First-principles data

formula & space group & theory & result & experiment \\
\hline
lithium borocarbide & P6$_{3}$/mmc, no. 194 & hybrid DFT (HSE06) & electronic dielectric constant 9.33; refr. index 3.06; birefringence 0.530; sub-bandgap reflectance 0.257; electronic part of the polarisability (α$_{el}$) 4.00 Å³ per formula unit & - \\
Ba2BiTaO6 & C2/m & DFT (r2SCAN) & electronic dielectric constant 5.14; vibrational part of the static dielectric constant 102; refr. index 2.27; birefringence 0.017; sub-bandgap reflectance 0.150; electronic part of the polarisability (α$_{el}$) 21.8 Å³ per formula unit & - \\
TbCuS$_{2}$ & P2$_{1}$/c, no. 14 & hybrid DFT (HSE06) & electronic dielectric constant 7.58; refr. index 2.75; birefringence 0.092; sub-bandgap reflectance 0.218; electronic part of the polarisability (α$_{el}$) 12.2 Å³ per formula unit & - \\
K$_{3}$Sn(HF$_{2}$)F$_{6}$ & C2/c, no. 15 & hybrid DFT (HSE06) & electronic dielectric constant 1.87; refr. index 1.37; birefringence 0.018; sub-bandgap reflectance 0.024; electronic part of the polarisability (α$_{el}$) 11.2 Å³ per formula unit & - \\
La$_{2}$SnO$_{5}$ & Pbam, no. 55 & DFT (r2SCAN) & electronic dielectric constant 4.76; vibrational part of the static dielectric constant 16.6; refr. index 2.18; birefringence 0.125; sub-bandgap reflectance 0.138; electronic part of the polarisability (α$_{el}$) 14.5 Å³ per formula unit & - \\
Na$_{4}$B$_{2}$O$_{5}$ & C2/c, no. 15 & hybrid DFT (HSE06) & electronic dielectric constant 2.30; refr. index 1.52; birefringence 0.053; sub-bandgap reflectance 0.042; electronic part of the polarisability (α$_{el}$) 8.88 Å³ per formula unit & - \\
InB$_{3}$O$_{6}$ & C2, no. 5 & hybrid DFT (HSE06) & electronic dielectric constant 2.58; refr. index 1.61; birefringence 0.104; sub-bandgap reflectance 0.054; electronic part of the polarisability (α$_{el}$) 9.87 Å³ per formula unit & - \\
CdSO4·H2O & P21/c & DFT (r2SCAN) & electronic dielectric constant 2.68; vibrational part of the static dielectric constant 4.34; refr. index 1.64; birefringence 0.062; sub-bandgap reflectance 0.058; electronic part of the polarisability (α$_{el}$) 8.39 Å³ per formula unit & refractive index 1.624 (powder, at 589 nm, middle principal value, grain immersion in white light) \\